Simulation summary

Q: What does SevenNet-l3i5 (machine-learned potential) give for NiFeP₂Br₂ in Pm, No. 6 (at 6 GPa)?
A: The volume is 15 Å³/atom.

Task: estimate the r2SCAN+rVV10 result for PbZnSe2 in P-6m2 (remark: doubtful).
Answer: electron effective mass m* 0.17 mₑ

Q: What does RPBE give for ScBi2AlO6 in R3?
A: The theoretical minimum vertical band gap is 3.062 eV.

Task: estimate the rSCAN result for Ba2Si3C in R32.
Answer: theoretical band gap 0.0 eV

When CaTiO3 (orthorhombic perovskite, Pnma) is measured, the smallest direct gap is 3.5 eV (Gamma-Gamma, approximate).
Task: estimate the GW (G0W0@LDA) result for cubic calcium titanium oxide in Pm-3m, No. 221.
Answer: theoretical minimum vertical band gap 3.957 eV

Q: What does WC give for the Rh-Co compound RhCo₃ in Cmmm, No. 65?
A: The DOS within ~0.2 eV of EF is 1.333 states/eV per atom, the mean carrier speed at the Fermi energy is 2.827 10⁵ m/s, the spin polarization P close to the Fermi level is -54.88 % and the largest on-site spin moment is 1.886 μ_B.

Task: estimate the AM05 result for CrB4 in Immm.
Answer: DOS within ~0.2 eV of EF 0.099 states/eV per atom

Q: What does r2SCAN give for scandium gallium oxide (ScGa₃O₆) in Cm, No. 8 (+3% biaxial strain in the (001) plane)?
A: The longest center-to-vertex distance in the O coordination polyhedron is 2.057 angstrom and the out-of-plane strain normal to (001) is -1.948 %.

Experimentally, BaZrO3 (Pm-3m) has a band gap of 5.1 eV (powder, UV-vis diffuse reflectance).
Q: What does PBE0@PBE give for cubic perovskite BZO?
A: The theoretical band gap is 5.7 eV.

Q: What does LDA give for Pb₃S₂Se in P-3m1, No. 164 (+0.8% biaxial strain in the (0001) plane)?
A: The volume is 26 Å³/atom.

Q: What does PBEsol give for GeSi5N8 in F-43m?
A: The cell length a is 7.821 angstrom, the theoretical density is 4.513 g cm⁻³ and the nearest-neighbor distance averaged over all atoms is 1.835 angstrom.

Q: What does PBE give for Si₃CO₈ in C2, No. 5?
A: The hole conductivity effective mass (directional harmonic mean) is 2.232 mₑ.

Task: estimate the SevenNet-l3i5 (machine-learned potential) result for cobalt iridium nickel silicide (CoIrNi₂Si₄) in Pm, No. 6.
Answer: bulk elastic modulus 181 GPa

Q: What does PBEsol give for BiNa₆SbO₈ in P2, No. 3 (remark: doubtful)?
A: The theoretical minimum vertical band gap is 1.343 eV.

Task: estimate the r2SCAN result for the Au-Cu-In-Bi compound Au₂CuInBi in P3m1, No. 156.
Answer: enthalpy of formation 0.0 eV/atom

Task: estimate the MACE-MPA-0 (machine-learned potential) result for the Pd-Cu-Au-Sn compound PdCuAuSn in Pmm2, No. 25 (-1.2% biaxial strain in the (100) plane).
Answer: volume 17 Å³/atom